Ag2Pt2Ti2O9 in P-3c1, face: (0 0 1); r2SCAN; average surface energy of the equilibrium crystal shape 0.94 J/m2; area fraction of the dominant facet family in the Wulff shape 45 %; particle flatness (Wulff model) 1.89; crystal elongation from the Wulff construction 1; sphericity of the equilibrium crystal shape 0.85; ΔEf (5 nm particle) -1.456 eV/atom
AlZnCa2(011) slab in No. 26; r2SCAN; adsorption energy of the undissociated NH3 molecule with the r²SCAN meta-GGA -0.87 eV
InZn14CuS16(213) slab in No. 121; r2SCAN; specific surface energy 0.8 J/m2
TiCu2BaS4 in No. 40; r2SCAN+rVV10; shear modulus μ 21 GPa; modulus of elasticity in tension 54 GPa
YAcO3 in Pnma, (001) surface; r2SCAN; specific surface energy 1.1 J/m2
Sn2TiO4 in No. 135; r2SCAN; calculated bandgap energy 1.2 eV [lab value: band gap = 1.5 eV (powder, surface photovoltage spectroscopy)]
Fe5Na4Ge4Si3O24 in No. 1; r2SCAN+U; incompressibility 97 GPa
TcZnHg7Mg7Se8S8 in No. 6; r2SCAN+rVV10; volume 25 Å3/atom
Ni3Ta7O20 in Cmm2, metal: Li; r2SCAN; reduction potential vs. Li 2.68 V; first-step Li uptake capacity 23 mAh/g
ZrGeO4 in I41/a; r2SCAN for the defects, against the other code's G0W0 band edges; p-type pinning level above the G0W0 valence band edge 1.61 eV; n-type pinning energy below the G0W0 conduction band minimum 1.10 eV
ZnPbCs2O4 in No. 7; r2SCAN; shear modulus μ 17 GPa; modulus of elasticity in tension 45 GPa
WZn3N4 in No. 31; G0W0 from r2SCAN (with r2SCAN's spin-orbit coupling added); minimum vertical band gap from one-shot GW with spin-orbit coupling 4.07 eV; calculated energy difference between the lowest direct and fundamental quasiparticle gaps (G₀W₀ including spin–orbit coupling) 0.25 eV
PtGeTe in No. 29; HSE06; calculated minimum vertical gap between the valence and conduction bands 0.81 eV; calculated band-gap energy (incl. SOC) 0.33 eV
In2SbAs in No. 19; HSE06; calculated minimum vertical gap between the valence and conduction bands 0.48 eV; calculated band-gap energy (incl. SOC) 0.31 eV [lab value: InAs0.50Sb0.50 (alloy, zinc blende, F-43m): band gap = 0.11 eV (film, 5 K, magneto-infrared transmission)]
GaAgP2S6 in No. 163; HSE06; calculated minimum vertical gap between the valence and conduction bands 2.18 eV
Mg15ZnS16 in Cmm2; r2SCAN; calculated bandgap energy 4.0 eV